First-principles data

Ag2CdSnS3Se (Cm), Co substituting for Ag, 1 in 8; r2SCAN+rVV10 (remark: doubtful: the moment doesn't fit the electron count, so bands are partly filled on this k-mesh); net spin moment of the cell: 2.167 μB; largest spin moment on one atom: 1.964 μB
Zn₂AgSr₃Ba₃ (P31m), In-for-Zn substitution, 1 in 6; r²SCAN; density of states within about 0.4 eV of the Fermi level: 1.146 states/eV per atom
CrZr₃Hf₂N₆ (P-3m1), vanadium-for-Hf substitution, 1 in 6; r²SCAN; lattice constant a: 3.180 Å; lattice constant c: 15.46 Å; mean distance from the doped site to its 6 nearest neighbours: 2.230 Å; change in volume per atom: -0.751 %
SnPb₃S₄ (Pmn2₁), neutral vacant Pb site (site 1 of 2), 32-atom cell; DD-r2SCANH; computed widest gap near the Fermi level: 0.924 eV; computed gap between filled and empty levels: 0.924 eV
MnGa2Se4 (I-4), Ge substituting for Ga (site 2 of 2), 10% Ge; RS-DDH (remark: doubtful); computed widest gap near the Fermi level: 0.988 eV; vs observed: undoped MnGa2Se4 (defective chalcopyrite, I-4): band gap = 2.67 eV (single crystal, 0 K, temperature-dependent optical absorption)
Hg₂CdS₃ (Cmc2₁), (100) facet, 6.2 Å film; HISS+SOC; computed smallest direct gap: 3.251 eV
Zn₇Cu₂La₃ (C2/m), Au-for-Cu substitution, 1 in 6; GGA-PBEsol; density of states within about 0.4 eV of the Fermi level: 0.614 states/eV per atom
CuMgNaF₆ (P312), (11-20) facet, 7.7 Å film; HSE; distance between the film's outermost nuclei: 6.946 Å